Calculated properties

NaTbMgZr₂B₅ [R3̄m, rhombohedral] | r2SCAN+rVV10 (remark: 4f moments left out) | net moment 0.00 μB/atom
Re3Co [P63/mmc], (30-31) surface | r²SCAN | surface energy 3.34 J/m2
BaCu₂O₂ [I4₁/amd, tetragonal], Oᵢ center | r²SCAN | binding energy of one added O atom 0.64 eV | volume that one added O atom takes up 4.6 Å³ | change of the cell's net moment with one O atom added 0.00 μB | size of the change of volume on adding one O atom 4.6 Å³
Rb2Zn3O4 [C2/c], (221) surface | r²SCAN | surface energy 0.56 J/m2
NdRuSiH [P4/nmm, tetragonal] | r²SCAN | energy of formation -0.84 eV/atom
CuSc₂Hf₂N₅ [R3̄m, rhombohedral] | r²SCAN | net moment 0.00 μB/atom
Ti₂VBC₂ [Cmcm, orthorhombic] | r²SCAN | bulk modulus 259 GPa
ScZr₁₁N₁₆ [P4̄, tetragonal] | r²SCAN | density 6.83 g/cm³ | energy above competing phases 106 meV/atom | cohesive energy 6.82 eV/atom | states at Fermi level 0.16 per eV per atom
Ca₆(BrO)₂(O₂)₅ [P1̄, triclinic] | r2SCAN+rVV10 | energy of formation -2.00 eV/atom
Ti₉Au₂Si₂C₄N₂ [R3̄m, rhombohedral] | r²SCAN | density 6.80 g/cm³ | energy above competing phases 40 meV/atom | cohesive energy 6.23 eV/atom | states at Fermi level 0.36 per eV per atom
LiMg₁₅Ge₁₆Sb₃₁S [P1, triclinic] | HSEsol | density 4.60 g/cm³ | energy above competing phases 123 meV/atom
full-Heusler Fe2NbAl [Fm-3m] | r²SCAN | shear modulus 148 GPa | Young's modulus 365 GPa
Li₃CuF₆ [R3̄, rhombohedral] | r2SCAN+U | volume 10.0 Å³/atom
CsSc₁₇Hf₈Se₂₈S₁₄ [C2/m, monoclinic] | r2SCAN+rVV10 | bulk modulus 25 GPa
(011) LiCaN surface [Pnma, orthorhombic] | r²SCAN | surface energy 0.77 J/m2
α-WB | revTPSS | calculated band gap 0.00 eV; vs measured: band gap = 0 eV (a metal, no gap)
SrCa₂SnTe₄ [P4/mmm, tetragonal] | r2SCAN+rVV10 | bulk modulus 41 GPa
(311̄) Mn₂Pt₂Cu₃ surface [C2/m, monoclinic] | PET-MAD, on structures that it relaxed and DFT didn't (remark: on (31−1), with the saddle 0.80 eV below the gas) | barrier to splitting gaseous H2 by a learned potential, which relaxed the structures 0.00 eV
K13Sc24S40 [Cm] | r2SCAN+rVV10 | net moment 0.00 μB/atom
CuSi₂N₃ [Cmc2₁, orthorhombic], C_N center | r2SCAN+rVV10, against HSE06's band edges | dopant acceptor level above the valence-band top 1.66 eV | defect's deepest level, from the nearer band edge 1.66 eV
(101̄6) Mg₂RhTe₃ surface [P6₃/mmc, hexagonal] | r²SCAN | surface energy 0.36 J/m2
LiAlGeSiN4 [Pc] | G0W0 from r2SCAN (with r2SCAN's spin-orbit coupling added) | calculated least direct gap by G0W0 with spin-orbit coupling 6.03 eV | calculated excess of the least direct gap over the band gap by G0W0 with spin-orbit coupling 0.09 eV
(102) LaCu₄P₃ surface [P4/nmm, tetragonal] | r²SCAN | work function 4.07 eV
(101̄0) Sc₂TaCO₂ surface [P6₃/mmc, hexagonal] | r²SCAN | surface energy 0.61 J/m2